1. SiPN3 (Amm2, #38): GGA-PBE density 3.037 g/cc, mean NN distance 1.673 Å, cell length a 2.736 Å, length of lattice vector b 5.118 Å, c-axis length 7.892 Å, mean distance d_avg of the 5 nearest atoms from the Si site 1.828 Å
2. Ge3Si3N8 (R3), -2.4% biaxial strain in the (10-10) plane: PBE0@PBE calculated direct band gap 5.588 eV
3. ordered Mg0.5Zn0.5 (P63/mmc, #194), biaxially strained by -2% in the (0001) plane: CHGNet 0.3.0 (machine-learned potential) E_strain 2.934 meV/atom, mean in-plane normal stress in the tension-positive convention -1.355 GPa
4. KBiHf2O6 (Pmm2, #25), uniaxial strain ∥ [010]: +3%: r2SCAN meta-GGA maximum first-shell Hf–neighbour separation r_max 2.247 Å, average lateral strain -0.762 %
5. CdSn4S5 (I4/mmm), -0.75% biaxial strain in the (001) plane: GGA-PBEsol ε⊥ (normal to the (001) plane) 0.185 %
6. InGaO3 (Cm), +0.8% uniaxial strain along [001]: GGA-PBEsol average volume per atom 12.0 Å3/atom; vs measured: unstrained InGaO3 (P63/mmc): volume 11.42 Å³/atom (diffraction)
7. grattarolaite (Fe3PO7): GGA-PBEsol (remark: not the ground state) wavenumber of the lowest-lying optical phonon at the Brillouin zone centre (negative if imaginary) 49.98 1/cm
8. Al3P2As (P3m1, #156), biaxially strained by +2.25% in the (10-10) plane: GFN1-xTB (tight binding) average volume per atom 22.1 Å3/atom
9. La2MnNiO6 (P21/c, #14): PBE+U average volume per atom 12.0 Å3/atom
10. Ta4NbN5 (Amm2), -3% biaxial strain in the (001) plane: GGA-PBE average volume per atom 10.5 Å3/atom
11. nickel monosilicide (Pmmn, #59): WC average volume per atom 11.4 Å3/atom; vs measured: NiSi (Pnma): volume 12.15 Å³/atom (diffraction)
12. ordered AlAs0.25P0.75 (P-43m, #215), biaxially strained by +0.75% in the (111) plane: PBE0 calculated band gap Eg 2.63 eV